Calculations on SrPbLa8Si6O26 [P3] with HSE yield a calculated Eg (direct) of 6.18 eV and a calculated E_gap with SO coupling of 5.40 eV.
With HSE, we obtain for B2CaGeO6 [R-3] a calculated band gap of 6.67 eV.
Calculations on LiO4PRb2 [Cmc21] with r2SCAN+rVV10 yield a volume of 15.2 Å³ per atom. In the lab, LiO4PRb2 (Cmc21) shows a volume of 15.45 Å³/atom (296 K, diffraction).
With r2SCAN+rVV10, we obtain for GaIn3Te4 [I-42m] a magnetization M of 0.00 μB per atom.
With r2SCAN+rVV10, we obtain for CoGa2Se4 [P-3m1] a D_calc of 5.51 g cm⁻³, a formation energy with respect to competing phases of 35 meV per atom, a cohesive energy of 3.67 eV atom⁻¹ and a density of states at the Fermi energy of 0.16 per eV per atom.
With G0W0@r2SCAN (with r2SCAN's spin-orbit coupling added), we obtain for Bi3ScSe6 [P21/m] a calculated G0W0+SOC direct band gap of 0.89 eV and a smallest vertical gap minus band gap by single-shot GW including spin-orbit effects of 0.21 eV.
Calculations on KAlTe2 [I4/mcm] with r2SCAN+rVV10 yield a bulk elastic modulus of 24 GPa.
Calculations on CoFe9Tc3 [P1] with r²SCAN yield a lowest energy change on exchanging the positions of two dissimilar atoms of -0.18 eV.
With r2SCAN+rVV10, we obtain for As24Sb7Te48V [Cm] a rigidity modulus of 14 GPa and an E of 35 GPa.
With r2SCAN+rVV10, we obtain for half-Heusler MgPdSb(100) surface an E_surf of 1.22 J m⁻².
With r²SCAN, we obtain for IrSbTe [P213] a bulk elastic modulus of 133 GPa.
With r²SCAN, we obtain for GdV2O4 [I41/amd] (remark: the magnetic order is undecided) a magnetization M of 0.00 μB per atom.
With r²SCAN, we obtain for Mn3OsZr2 [P63/mmc] a volume of 16.1 Å³ per atom.
With r2SCAN+rVV10, we obtain for Au8Br8Cs8I15Ru [P1] a calculated band gap of 0.00 eV.
Calculations on In8N7Sr19 [Fm-3m] with r2SCAN+rVV10 yield a rigidity modulus of 27 GPa and an E of 66 GPa.
With r²SCAN, we obtain for ScFe6Ge6 [P6/mmm] a largest atomic magnetic moment of 2.51 μB, a saturation magnetization of 0.00 T, an absolute spin polarisation at the Fermi level of 0.00 % and a FM stabilisation energy against the most favourable competing order of -24 meV per magnetic atom. As measured, ScFe6Ge6 (P6/mmm) has an ordered moment of 1.52 μB (for Fe, 2 K, powder neutron diffraction).
With HSE, we obtain for Cr3LiO8 [C2/m] a calculated Eg (direct) of 3.36 eV, a D_calc of 3.36 g cm⁻³ and a formation energy with respect to competing phases of 58 meV per atom.
With r²SCAN, we obtain for melilite-type Ge2O7Sr2Zn a ΔHf of -2.38 eV atom⁻¹.
With the study of doping limits (r2SCAN, against HSE06's band edges), we obtain for SrGaTaO5 [C2/c] an n-type doping limit below the conduction band minimum of 0.82 eV and an EF − EV at the p-type doping limit of 1.71 eV.
Calculations on hafnium titanate (HfTiO4) [P21212] with r2SCAN (on a learned potential's structures, which DFT didn't relax again where its forces were small, with any size correction from that potential's own relaxations) yield a migration energy Em of Cu_i along the easiest route of 0.669 eV.
Calculations on AgGa3As2Te2 [P-4m2] with r2SCAN+rVV10 yield a rigidity modulus of 26 GPa and an E of 68 GPa.
With r²SCAN, we obtain for AgLa3S7Sn(10-12) surface [P63] an E_surf of 0.65 J m⁻².
Calculations on CuS4Ta2 [P3m1] with r²SCAN yield a ΔHf of -1.05 eV atom⁻¹.
Calculations on CuC6O4N6H4 [P21/c] with r2SCAN+rVV10 (remark: the magnetic order is undecided) yield a largest atomic magnetic moment of 0.68 μB, a saturation magnetization of 0.06 T and a FM stabilisation energy against the most favourable competing order of 0.0 meV per magnetic atom.
With r2SCAN+rVV10, we obtain for GaLi [Fd-3m] a volume of 14.5 Å³ per atom. When it is measured, the volume is 14.67 Å³/atom (diffraction).
With r2SCAN+rVV10, we obtain for Tb2Pt3Ge5 [Cmc21] a rigidity modulus of 56 GPa and an E of 146 GPa.
Calculations on Sr4Ag3In [Pmm2] with r²SCAN yield a ΔHf of -0.33 eV atom⁻¹.
With HSE, we obtain for Cs3GeSe3 [C2/m] a calculated E_gap with SO coupling of 2.49 eV.
Calculations on As4ReTa4 [I4/m] with r²SCAN yield a magnetization M of 0.00 μB per atom.
With r²SCAN, we obtain for RuTm3Zn2 [P-3m1] a D_calc of 10.17 g cm⁻³, a formation energy with respect to competing phases of 5 meV per atom and a density of states at the Fermi energy of 0.45 per eV per atom.
Calculations on BiHgSb [P3m1] with r²SCAN yield a ΔHf of 0.05 eV atom⁻¹.
Calculations on PdSnSe2 [Pmn21] with r2SCAN+rVV10 yield a ΔHf of -0.43 eV atom⁻¹.